Computed values

| crystal | space group | theory | average volume per atom [Å³/atom] | experiment |
|---|---|---|---|---|
| V$_{3}$PtN | Pm-3m | r2SCAN | 12.2 | - |
| CaB$_{6}$ | Pm-3m | r2SCAN | 10.1 | volume 10.21 Å³/atom (diffraction) |
| Co5Ni2 | C2/m | r2SCAN | 10.7 | - |
| Cs$_{2}$KNaTe$_{2}$ | Ibam | r²SCAN+rVV10 | 42.9 | - |
| Bi$_{4}$O$_{5}$F$_{2}$ | P-1 | r2SCAN | 17.6 | - |
| V$_{3}$AsO$_{9}$ | Cc | r2SCAN | 18.1 | - |
| Cu$_{2}$MgSi$_{4}$O$_{12}$ | P-1 | r2SCAN | 10.9 | - |
| Y$_{2}$Zn$_{5}$Al$_{3}$ | P-4m2 | r2SCAN | 18.3 | - |
| CaIn2UTe4 | P2/m | r²SCAN+rVV10 | 33.7 | - |
| Cs$_{4}$HfSe$_{4}$ | I-42m | r²SCAN+rVV10 | 41.7 | - |
| In$_{2}$HfO$_{5}$ | Pnma | r2SCAN | 12.8 | - |
| Zr$_{5}$ZnSb$_{3}$ | P6$_{3}$/mcm | r2SCAN | 21.0 | - |